First-principles data

When FeRuN4 [P2/m] (1 + 1 superlattice) is calculated with r2SCAN (remark: doubtful), the enthalpy of formation is 0.26 eV/atom.
When TaMoC2 [P-6m2] (4 + 4 superlattice) is calculated with PBEsol, the enthalpy of formation is -0.22 eV/atom.
When Zr2CdC [Cmcm] is calculated with PET-OMat-S (machine-learned potential), the enthalpy of formation is -0.61 eV/atom.
We ran r2SCAN on BaCaAg4Ge4 [P4/mmm] (1 + 1 superlattice) and found that its enthalpy of formation is -0.33 eV/atom.
We ran r2SCAN on AgCuAuI4 [I-4] and found that its enthalpy of formation is -0.30 eV/atom.
We ran PBEsol on NdPt2Ge2 [I4/mmm] and found that its enthalpy of formation is -0.82 eV/atom.
When LaFe2Sn2 [I4/mmm] is calculated with SevenNet-l3i5 (machine-learned potential), the enthalpy of formation is -0.21 eV/atom.
We ran mBEEF on Ba2Ca2Mg3Cd [Cmm2] (2 + 2 superlattice) (remark: doubtful: it includes the strain energy of another functional's geometry) and found that its enthalpy of formation is -0.11 eV/atom.
When tetragonal molybdenum digermanide is calculated with r2SCAN+SOC, the enthalpy of formation is -0.10 eV/atom.
We ran SevenNet-l3i5 (machine-learned potential) on TaNbV2Cr2 [P-4m2] (2 + 2 superlattice) and found that its enthalpy of formation is -0.14 eV/atom.
We ran SevenNet-0 (machine-learned potential) on NiSiGe [P4/nmm] (1 + 1 superlattice) and found that its enthalpy of formation is -0.29 eV/atom.
When Mg2PtCu3 [R-3m] is calculated with MACE-MPA-0 (machine-learned potential), the enthalpy of formation is -0.37 eV/atom.
We ran PET-MAD-S 1.6 (machine-learned potential) on Ta5Ru [Cmmm] and found that its enthalpy of formation is -0.16 eV/atom.
When LaPtCuZn2 [P4/nmm] is calculated with mBEEF (remark: doubtful: it includes the strain energy of another functional's geometry), the enthalpy of formation is -0.61 eV/atom.
When YSn [Cmcm] is calculated with vdW-DF-C09 (remark: doubtful: it includes the strain energy of another functional's geometry), the enthalpy of formation is -0.85 eV/atom.
When B11 TiAg is calculated with MACE-MPA-0 (machine-learned potential), the enthalpy of formation is -0.07 eV/atom. When it is measured, the formation enthalpy is -3.199 kJ/mol (powder, direct synthesis calorimetry).